Computed values

revPBE+D3 gives Mg2Cu (#70) a formation energy of -0.1 eV per atom. Measurements on it find a formation enthalpy of -29 kJ/mol (by calorimetry).
SCAN predicts that Na2O2 (#189) has a lattice constant a of 6.122 Å and a lattice constant c of 4.405 Å. In experiments on it, a = 6.208, c = 4.46 Å (diffraction).
revPBE+D3 predicts that Na2CdGe2S6 (Cc) has a formation energy of -0.7 eV per atom.
rVV10 gives UN (Fm-3m) a spin moment of U of 1.12 μB. In experiments on it, the ordered moment is 0.75 μB (NaCl type, for U, 0 K, neutron diffraction).
BEEF-vdW predicts that fluorite-type CoSi2 (Fm-3m) has a lattice constant a of 5.361 Å. Experiment gives CoSi2 (Fm-3m) a = 5.365 Å (fluorite, 298 K).
DFT-r2SCAN gives Ti4Ni2O (Fd-3m) a lattice constant a of 11.285 Å. When it is measured, a = 11.3 Å (E9_3).
DFT-PBEsol gives wulfenite (PbMoO4) (#88) (remark: the highest polar mode's) a TO phonon at Γ of 758 cm⁻¹.
G₀W₀@HSE06 predicts that CsHoZnTe3 (#63) (on the r2SCAN+rVV10 structure) (remark: 4f levels left out) has a calculated band gap of 2.8 eV. Experimentally, it has a band gap of 2.12 eV (approximate value).
SCAN gives MgB4 (#62) a volume of 9 Å³ per atom. Experiment gives MgB4 (Pnma) a volume of 9.04 Å³/atom (diffraction).
LAK gives 1T-HfTe2 (#164) a formation energy of -0.9 eV per atom.
DFT-PBE predicts that InP has a lattice constant a of 5.957 Å. In the lab, it shows a = 5.868 Å (zincblende, 77 K).
vdW-DF3-opt2 gives C15 NbCr2 (Fd-3m) a formation energy of 0.0 eV per atom. Experimentally, it has a formation enthalpy of -20.9 kJ/mol, or -0.0722 eV/atom.
B3LYP predicts that demicheleite-(Cl) (BiSCl) (remark: it relaxed far from the starting structure) has a calculated band gap of 3.0 eV. As measured, it has a band gap of 1.89 eV (SbSI type).
B3LYP predicts that Li2ZnGe (#216) (on the r2SCAN structure) has a calculated band gap of 0.9 eV.
revTPSS predicts that Cs2ZnGe3S8 (P21/c) has a formation energy of -0.8 eV per atom.
DFT-r2SCAN predicts that wüstite (FeO) has a magnetic moment of 2.0 μB per atom.
HSE06+D3 predicts that Ag2MoI4O14 (#15) has a volume of 14 Å³ per atom. When Ag2MoI4O14 (C2/c) is measured, the volume is 14.80 Å³/atom (293 K, diffraction).
LAK gives Li2SO4·H2O (P21) (on the r2SCAN structure) a calculated band gap of 6.2 eV.
DFT-r2SCAN predicts that Rb4Ge(P2S6)2 (#15) has a lattice constant a of 12.494 Å, a lattice constant b of 8.177 Å, a lattice constant c of 23.846 Å and a cell angle β of 100.86 degrees.
DFT-HSE06 predicts that CsCl-type ZrRu has a magnetic moment of 0.0 μB per atom.
DFT-r2SCAN predicts that Sc2Al (P63/mmc) has a lattice constant a of 4.891 Å and a lattice constant c of 6.167 Å. Experimentally, it has a = 4.888, c = 6.166 Å (Ni2In type, powder, X-ray diffraction).
HSE06+D3 predicts that hexagonal La2O3 has a calculated least direct gap of 5.40 eV. Experiment gives La2O3 (C-form, Ia-3) an optical gap of 5.6 eV (film, onset of strong absorption, UV absorption edge).
vdW-DF2 predicts that K3Cr2P3S12 (P21/c) has a lattice constant a of 9.967 Å, a lattice constant b of 12.291 Å, a lattice constant c of 19.996 Å and a cell angle β of 114.21 degrees.
DFT-r2SCAN gives Pb7O4(BO3)Br3 (C2/c) a lattice constant a of 16.480 Å, a lattice constant b of 8.953 Å and a lattice constant c of 21.557 Å.
HSEsol predicts that half-Heusler GdPdBi has a bulk modulus of 92 GPa.
r2SCAN-L predicts that α-FeP4 has a formation energy of -0.3 eV per atom.
BLYP gives Ba3Dy2P4S16 (#60) a lattice constant a of 19.979 Å, a lattice constant b of 10.676 Å and a lattice constant c of 13.086 Å. Experimentally, it has a = 19.112, b = 10.265, c = 12.602 Å (293 K, diffraction, on the paper's own axes).
vdW-DF-cx predicts that CePO4 (#14) has a spin moment of Ce of 0.94 μB.
G₀W₀@r2SCAN gives ZrSe3 (P21/m) (on the r2SCAN+rVV10 structure) a calculated least direct gap of 1.56 eV.
CAM-B3LYP predicts that hexagonal YAlO3 (on the r2SCAN structure) has a calculated band gap of 8.6 eV.
r2SCANh predicts that antifluorite Na2S has a lattice constant a of 6.509 Å. In experiments on it, a = 6.53 Å (fluorite, X-ray diffraction).
DFT-HSE06 gives CrP4 (#15) a calculated band gap of 1.0 eV.